Formula & Symmetry & Case & lab value & Method & Remark & Result \\
\hline
cubic ZrC & - & -1% uniaxial strain parallel to [111] & - & SG4 & - & calculated band gap 0.0 eV \\
CdMnP & P4/nmm & - & - & WC & - & density of states within about 0.2 eV of the Fermi level 0.618 states/eV per atom; spin polarisation near the Fermi level -24.06 %; largest spin moment on one atom 3.076 μB \\
Sc4NS3 & Cmmm & - & - & PET-MAD-S 1.6 (machine-learned potential) & without LO-TO splitting & highest zone-center phonon frequency 400 cm⁻¹ \\
ordered Zn0.5Cd0.5S & P-4m2 & - & - & r²SCAN & - & highest zone-centre vibration of the computed cell 308.2 cm⁻¹; energy of mixing from ZnS and CdS in the F-43m structure 18.23 meV/atom \\
TiLi2Cs2Te4 & C222 & - & - & MS2 & - & calculated band gap 1.5 eV \\
ordered ZnS0.75Te0.25 & Amm2 & - & - & r2SCAN+D3(BJ)+SOC & - & volume 21 Å³ per atom \\
VTaCSe2 & P3m1 & same cell size and shape as TaNbCSe2 & - & HSE06+D3(BJ) & - & calculated band gap 0.0 eV \\
TiSrN2 & R-3m & same cell size and shape as SrHfN2 & unstrained TiSrN2 (P4/nmm): band gap 1.63 eV (polycrystal, optical absorption edge) & HSE & - & calculated smallest direct gap 1.650 eV \\
Cs2PdS2 & Immm & - & - & HSE & doubtful & mean electron effective mass 1.30 electron masses \\
Al4CdAs4Te & R3m & - & - & HSE & - & calculated band gap 1.4 eV \\
Ba2AuO2I & R-3m & - & - & optPBE-vdW & - & formation energy -2.2 eV per atom \\
InGaS3 & Cmc21 & - & - & PET-MAD-S 1.6+D3(BJ) (machine-learned potential) & - & lowest optical phonon at the zone centre (negative if imaginary) 43.37 cm⁻¹ \\